{"compound": "tetragonal TiRhCuSi₂", "space_group": "#119", "method": "BEEF-vdW", "volume [Å³ per atom]": 14.3}
{"compound": "hexagonal Zn₃SeC₃", "space_group": "#187", "method": "r2SCAN", "volume [Å³ per atom]": 13.0}
{"compound": "rhombohedral CaSc₂SnO₆", "space_group": "#146", "method": "r2SCAN+D3(BJ)", "volume [Å³ per atom]": 12.3}
{"compound": "tetragonal MoNiGe₂", "space_group": "#99", "method": "PET-OMat-S (machine-learned potential)", "volume [Å³ per atom]": 15.8}
{"compound": "monoclinic Rh₂SbAsSe₂", "space_group": "#4", "method": "r2SCAN+SOC", "volume [Å³ per atom]": 19.0}
{"compound": "trigonal MgYIr₂Ga₂", "space_group": "#164", "system": "+1% (0001) biaxial strain", "method": "MACE-MPA-0 (machine-learned potential)", "volume [Å³ per atom]": 18.1}
{"compound": "HfAl5", "space_group": "Cmmm", "system": "+2% uniaxial strain along [001]", "method": "r2SCAN-L", "volume [Å³ per atom]": 16.6}
{"compound": "cubic Cr₂Co", "space_group": "#227", "system": "-1% (111) biaxial strain", "method": "HSE06", "volume [Å³ per atom]": 10.9}
{"compound": "monoclinic Ag₂ZnSnSe₃S", "space_group": "#8", "method": "BEEF-vdW", "volume [Å³ per atom]": 27.0}
{"compound": "monoclinic Sn₂PbSiO₈", "space_group": "#12", "method": "r2SCAN", "volume [Å³ per atom]": 11.3}
{"compound": "NaKSe", "space_group": "R-3m", "method": "SCAN0", "volume [Å³ per atom]": 33.9, "experimental value": "NaKSe (Pnma): volume = 28.00 Å³/atom (diffraction)"}
{"compound": "zinc-blende CdSe", "space_group": "F-43m", "system": "+1% biaxial strain in the (110) plane", "method": "bond-order (force field)", "volume [Å³ per atom]": 27.9, "experimental value": "unstrained CdSe (P63mc): volume = 28.05 Å³/atom (diffraction)"}